At the PBEsol+DMFT level, Mo1 Pt1 Ti2 (No. 123) shows a calculated band gap of 0.0 eV.

According to rMS-RPBEl, Ag5 Se1(10-10) surface (No. 189) (8.7 Å thick film) has a calculated band gap of 0.0 eV.

According to PBEsol, Ag1 Hf2 Nb1(110) surface (No. 123) (7.1 Å thick film) has a calculated band gap of 0.0 eV.

According to HSE06, the (001) surface of W3GaAl3Ge2 (C2) (6.7 Å film) has a calculated band gap of 0.0 eV.

At the HSE06 level, Au5 Cu4(001) surface (No. 139) (5.5 Å thick film) shows a calculated band gap of 0.0 eV.

According to HSE06, Ag4 Cu1(100) surface (No. 129) (7.1 Å thick film) has a calculated band gap of 0.0 eV.

At the HSEsol+SOC level, Au2 Cs1 Rb1 (No. 38) shows a calculated band gap of 0.2 eV.

At the HSE06 level, In1 Sb1 Te2(11-20) surface (No. 160) (4.3 Å thick film) shows a calculated band gap of 1.5 eV.

According to r2SCAN, a (101) film of AuCu8 (about 10 Å thick ({311} on the underlying cubic axes), with Ag for the outermost Cu) has a calculated band gap of 0.0 eV.

Experiment gives bulk Ni (Fm-3m) a band gap of 0 eV (a metal, no gap). According to r2SCAN, Ni(110) surface (3.7 Å thick film) has a calculated band gap of 0.0 eV.

According to BLYP, B2 Ti1 W1 (No. 26) has a calculated band gap of 0.0 eV.

At the HSE06 level, Au2 In7 Sr3(100) surface (No. 12) (5.0 Å thick film) shows a calculated band gap of 0.0 eV.

In experiments on S1 Se1 W1 (P3m1), the optical gap is 1.84 eV (film, 1 layer, photoluminescence band centre). At the HISS level, S1 Se1 W1 (No. 6) shows a calculated band gap of 1.5 eV.

At the HISS level, Sc3Ru2Au (P4/mmm) shows a calculated band gap of 0.0 eV.

At the r2SCAN level, a slab model of the (11-20) surface of Ge1 Rh1 Ti1 (slab thickness of about 9 Å, surface indexed in the ordered cell) shows a calculated band gap of 0.0 eV.

According to r2SCAN, Cu4 Y3 Zn2(110) surface (No. 12) (15.5 Å thick film) has a calculated band gap of 0.0 eV.

According to SCAN, Ag1 Cu3 Te4 Ti1 (No. 23) has a calculated band gap of 1.0 eV.

At the HSE06 level, Ca2 Hf1 Ir3(10-10) surface (No. 194) (14.7 Å thick film) shows a calculated band gap of 0.0 eV.

At the HSE06 level, a (10-10) film of HfRhAs (about 11 Å thick (on the ordered crystal's own axes), with Zr for the outermost Hf) shows a calculated band gap of 0.0 eV.

At the r²SCAN+D3(BJ) level, a two-dimensional crystal of S2 Sn1 Te2 Zr1 (No. 6) (layer count 2) shows a calculated band gap of 0.0 eV.

According to HSE06, C2 K1 Rb1 (No. 62) has a calculated band gap of 5.0 eV.

According to HSE06, Al3 Cu1 Pt4(100) surface (No. 69) (9.9 Å thick film) has a calculated band gap of 0.0 eV.

According to r²SCAN+rVV10, ScCrW4 (Cm) has a calculated band gap of 0.0 eV.

According to GW (G0W0@PBEsol), C3 Co1 N3 Sr3 (No. 176) has a calculated band gap of 2.1 eV.